First-principles data

LuNbN$_2$ in P6$_3$/mmc, NM calculation by r²SCAN => theoretical band gap E$_g$ 0.32 eV
Tl$_2$Ca$_2$O$_5$ in Cmcm by GGA-PBE => theoretical band gap E$_g$ 0.89 eV
ZnCl$_2$ in I$\bar{4}$2d by HSE => theoretical band gap E$_g$ 5.59 eV
GdScSb in P4/nmm by r²SCAN+rVV10 => theoretical band gap E$_g$ 0.00 eV
K$_2$Mn$_2$FeS$_4$ in Ibam by r²SCAN+rVV10 => theoretical band gap E$_g$ 0.66 eV
Pb$_2$Sb$_2$Te$_5$ in P$\bar{3}$m1 by HSE06 with spin-orbit coupling => theoretical band gap E$_g$ 0.11 eV
CsIBr in I4/mmm by HSE => theoretical band gap E$_g$ 2.92 eV
Pb$_2$Bi$_2$O$_4$Te in I4$_1$/amd by HSE => theoretical band gap E$_g$ 1.38 eV
CeBr$_3$ in P6$_3$/m by r²SCAN+U => theoretical band gap E$_g$ 1.93 eV [experimental value: CeBr3 (P63/m): optical gap = 3.6 eV (film, lowest absorption peak)]
ordered Cs$_{0.5}$K$_{0.5}$I in R$\bar{3}$m by HSE => theoretical band gap E$_g$ 4.94 eV
MnV$_2$O$_6$ in I4/mmm by r²SCAN+U => theoretical band gap E$_g$ 2.40 eV [experimental value: MnV2O6 (C2/m): band gap = 1.31 eV (powder, diffuse reflectance)]
RbRu$_2$O$_5$Cl in Cm by r²SCAN+rVV10 => theoretical band gap E$_g$ 0.72 eV
K$_2$PtH$_4$ in I4/mmm by r²SCAN => theoretical band gap E$_g$ 3.02 eV
NaGaSiS4 in I-4 by HSEsol => theoretical band gap E$_g$ 3.94 eV
Cs$_2$NaAs$_7$ in P2$_1$ by HSE => theoretical band gap E$_g$ 1.97 eV
Na2PdP2 in P21/c, start: r²SCAN by GW (G0W0@r²SCAN) => theoretical band gap E$_g$ 0.58 eV
Rb7CuF9 in P4/mmm by r²SCAN => theoretical band gap E$_g$ 0.00 eV
VIrB in P-62m, no spin by r²SCAN => theoretical band gap E$_g$ 0.00 eV
Pt$_3$As$_2$P$_4$ in Pbca by r²SCAN => theoretical band gap E$_g$ 0.91 eV
Pb$_3$GeTe$_4$ in R$\bar{3}$m by HSE => theoretical band gap E$_g$ 1.03 eV
PH$_4$Cl in P4/nmm by HSE => theoretical band gap E$_g$ 5.81 eV
Ir$_2$VGa in I4/mmm by r²SCAN => theoretical band gap E$_g$ 0.00 eV
HfNiGa in P6$_3$/mmc, NM calculation by r²SCAN => theoretical band gap E$_g$ 0.00 eV
Li3Y2As2P in P-3m1 by HSE => theoretical band gap E$_g$ 0.13 eV
potassium gold aluminum arsenide K2AuAlAs2 in Ibam by HSE => theoretical band gap E$_g$ 0.87 eV
PbNb(BF$_4$)F$_6$ in P1 by r²SCAN+rVV10 => theoretical band gap E$_g$ 5.13 eV
Tl2Ag2TeS in P21/m by HSE => theoretical band gap E$_g$ 1.07 eV
Ir3TeBr7 in P3m1 by DD-r²SCANH with spin-orbit coupling => theoretical band gap E$_g$ 2.43 eV
Na2PdTe in Fm-3m, no spin by r²SCAN+rVV10 => theoretical band gap E$_g$ 0.00 eV
Ba$_2$BiF in I4/mmm by r²SCAN => theoretical band gap E$_g$ 0.57 eV
Li$_3$AsSe$_4$ in I$\bar{4}$2m by HSE => theoretical band gap E$_g$ 2.45 eV
SrPbFeOsO6 in P1 by r²SCAN => theoretical band gap E$_g$ 0.65 eV